Crystal; Symmetry; System; Functional; Remark; Result; measured
Ca2V2O7; C2/m; (110) surface, 16.7 Å film; HISS; -; computed smallest direct gap 5.637 eV; bulk Ca2V2O7 (P-1): band gap = 2.67 eV (powder, UV-visible absorption edge)
NbTi2B4 (010) surface; Immm; 8.1 Å slab; DFT (r2SCAN); -; computed band gap 0.00 eV; -
ZnInScSe3 (010) surface; P21/m; 7.8 Å slab; HSEsol; -; electron affinity 3.29 eV; -
TlAg2NaSe2 (11-20) surface; P-3m1; 4.5 Å slab; hybrid DFT (HSE06); -; ionization energy 4.67 eV; -
CuUO4; P21/c; -; DFT (r2SCAN); -; energy of formation -2.42 eV/atom; -
cesium hexabromotungstate(IV); Fm-3m; (111)-oriented surface, 12.2 Å slab; AM05; -; work function 3.76 eV; -
Mn3Pt; Pm-3m; Re substituting for Mn, 1 in 24; DFT (PBEsol); doubtful; "density of states within about 0.4 eV of the Fermi level 0.780 states/eV per atom; spin polarisation near the Fermi level -13.37 %; largest spin moment on one atom 2.778 μB"; -
ZnN6; C2; Cl replacing Zn (ClZn), doped with 25% chlorine; optB88-vdW; -; "net spin moment of the cell 0.999 μB; largest spin moment on one atom 0.167 μB"; -
iridium(IV) oxide; P42/mnm; Pb replacing Ir (PbIr), site fraction 1/8; OFR2; -; density of states within about 0.4 eV of the Fermi level 0.472 states/eV per atom; -
V2BaP2; I4/mmm; -; r²SCAN+SOC; -; density of states within about 0.4 eV of the Fermi level 0.644 states/eV per atom; -
PtNb2Ti; P42/mmc; Fe replacing Pt (FePt), site fraction 1/8; SOGGA; -; density of states within about 0.4 eV of the Fermi level 0.843 states/eV per atom; -
Mg3Zn2In; P4/mmm; (110) surface, 9.2 Å film; LDA (VWN); doubtful; density of states within about 0.2 eV of the Fermi level 0.477 states/eV per atom; -
PdIrGe2; Pmn21; -; DFT-LDA; -; density of states within about 0.4 eV of the Fermi level 0.251 states/eV per atom; -
Ir2SrGe2 (100) surface; I4/mmm; 4.2 Å slab; DFT (r2SCAN); doubtful; density of states within about 0.2 eV of the Fermi level 0.495 states/eV per atom; -
2H-niobium(IV) telluride; -; sheet, 1 monolayer; HSE06+D3(BJ); -; density of states within about 0.2 eV of the Fermi level 0.801 states/eV per atom; -
SrIrO4; C2/c; -; DFT (PBEsol); -; volume 14.8 Å³/atom; -
VAgSrTe3 (010) surface; P21/m; 4.2 Å slab; DFT (r2SCAN); -; electron affinity 4.54 eV; -
germanium(IV) oxide; Pnma; Ga replacing Ge (GaGe), site fraction 1/8; PET-OMat-S (machine-learned potential); -; substitution energy 1.39 eV; -
vanadium monoboride; P21/m; -; DFT (PBEsol); doubtful: it relaxed to a cell whose proportions differ from the given one's by over 8%; computed band gap 0.00 eV; VB (Cmcm): band gap = 0 eV (metallic, no gap)
Al3Ga4Ag (010) surface; C2/m; 5.8 Å slab; hybrid DFT (HSE06); -; density of states within about 0.2 eV of the Fermi level 0.303 states/eV per atom; -
ScNiGa2; Cmcm; (010) surface, 4.7 Å film; DFT (r2SCAN); doubtful; density of states within about 0.2 eV of the Fermi level 0.729 states/eV per atom; -
Lu2S3O; Cm; -; hybrid DFT (HSE06); -; "hole mass (harmonic mean over directions) 0.980 m_e; shear modulus (Hill average) 33.82 GPa; Young's modulus (Hill average) 88.91 GPa; energy of mixing from LuO2 and LuS2 in the C2/m structure 110.3 meV/atom; Poisson's ratio (Hill average) 0.315; longitudinal speed of sound in a polycrystal 4.420 km/s"; -
TaZr2Se6; R-3; -; rVV10; -; bulk modulus 39 GPa; -
Cs2ThCl6; Fm-3m; (111) surface, 18.5 Å film; r²SCAN+rVV10; -; surface energy 0.13 J/m2; -
AgRhBa2N; P4/mmm; -; DFT (r2SCAN); -; "lattice constant a 5.772 Å; lattice constant c 3.799 Å"; -
Al5Zn2Ta; C2/m; -; r²SCAN+SOC; -; density of states within about 0.4 eV of the Fermi level 0.342 states/eV per atom; -
AlBrI2; Cm; neutral Al self-interstitial (Al_i), supercell of 36 atoms; rVV10; -; "net spin moment of the cell 1 μB; largest spin moment on one atom 0.168 μB"; -
ZnCu2GeS2Te2; Fmm2; In replacing Ge (InGe), site fraction 1/4; DFT (r2SCAN); -; "lattice constant a 7.836 Å; lattice constant b 8.136 Å; lattice constant c 11.50 Å; mean distance from the doped site to its 4 nearest neighbours 2.618 Å; change in volume per atom 1.229 %"; -
Co3Rh; Pm-3m; -; DFT (PBEsol); without LO-TO splitting; top optical phonon 231 cm-1; -
LaBaO; P4/nmm; neutral O vacancy (VO), 24-atom supercell, elemental reference states; SevenNet-0 (machine-learned potential); -; defect formation energy 6.20 eV; -
Fe2ZrSr3O9; P-3m1; -; r²SCAN+rVV10; -; "density of states within about 0.4 eV of the Fermi level 0.083 states/eV per atom; spin polarisation near the Fermi level 70.56 %; largest spin moment on one atom 3.360 μB"; -
Ba3SnO; Imma; neutral Ba vacancy (13-fold site), 30-atom cell, from the pure elements; DFT (PBEsol); -; defect formation energy 1.83 eV; -